First-principles data

According to hybrid DFT (HSE06), the (010) surface of Y4N2Te3 in C2/m (4.0 Å film) has a calculated band gap Eg of 2.9 eV. According to evGW@r²SCAN, InGaAl₂N₃P in No. 8 has a calculated band gap Eg of 0.9 eV. At the HSE06+D3(BJ) level, Po₂Bi₂Se in No. 12 shows a calculated band gap Eg of 0.3 eV. At the HISS level, YB₆ in No. 221 shows a calculated band gap Eg of 0.0 eV. At the hybrid DFT (HSE06) level, a (010)-oriented surface of LaO₂ in No. 71 (13.2 Å film) shows a calculated band gap Eg of 4.7 eV. According to hybrid DFT (HSE06), a (001)-oriented surface of YFeF₆ in No. 225 (8.2 Å film) has a calculated band gap Eg of 4.9 eV. At the HSEsol level, BaHfS3 in R-3c shows a calculated band gap Eg of 1.9 eV. At the r²SCAN+rVV10 level, a (001)-oriented surface of Zr₂BN in No. 63 (12.7 Å film) shows a calculated band gap Eg of 0.0 eV. At the hybrid DFT (HSE06) level, the (100) surface of CaRuCoSi2 in I-4m2 (8.0 Å film) shows a calculated band gap Eg of 0.0 eV. According to MS-B86bl, a (100)-oriented surface of Ti₂Al in No. 62 (10.2 Å film) has a calculated band gap Eg of 0.0 eV. According to TM, Sn5Ge3O8 in Pmm2 has a calculated band gap Eg of 0.2 eV. According to hybrid DFT (HSE06), Cu₃Sn₂Bi in No. 194 has a calculated band gap Eg of 0.0 eV. At the HSE06@PBE level, an atomically thin sheet of ordered In₀.₅Al₀.₃₇₅Ga₀.₁₂₅S₀.₇₅Se₀.₂₅ shows a calculated band gap Eg of 2.9 eV. At the hybrid DFT (HSE06) level, a slab model of the (010) surface of Ba₂InPbP (about 10 Å thick (on the ordered crystal's own axes), with Ga for the outermost In) shows a calculated band gap Eg of 0.2 eV. According to DFT-PBEsol, a (100)-oriented surface of BaNi₂SnSb in No. 129 (9.0 Å film) has a calculated band gap Eg of 0.0 eV. At the HSE06+D3(BJ) level, OsOCl₂ in No. 71 shows a calculated band gap Eg of 0.0 eV. According to r²SCAN+rVV10+SOC, Zr₂AgAuZn₄ in No. 38 has a calculated band gap Eg of 0.0 eV. According to B3LYP, Yb₃LuO₄Cl₄ in No. 6 (remark: 4f levels left out) has a calculated band gap Eg of 6.4 eV. According to DFT (LDA), a (100)-oriented surface of BaRh₂GaAs in No. 107 (6.3 Å film) has a calculated band gap Eg of 0.0 eV. According to hybrid DFT (HSE06), a (110)-oriented surface of TiNi₄Al₅ in No. 123 (8.0 Å film) has a calculated band gap Eg of 0.0 eV. According to HISS, W2Si in Fddd has a calculated band gap Eg of 0.0 eV. According to DFT (r2SCAN), a (110)-oriented surface of Rh₂CuAl in No. 225 (6.3 Å film) has a calculated band gap Eg of 0.0 eV. At the hybrid DFT (HSE06) level, the (010) surface of AgGaS2 in Pna21 (4.0 Å film) shows a calculated band gap Eg of 3.5 eV. As measured, AgGaS2 (Pna21) has a band gap of 2.7 eV (nanostructure, 295 K, optical absorption). According to SCAN, the (100) surface of Mg3SSe2 in Immm (9.5 Å film) has a calculated band gap Eg of 1.5 eV.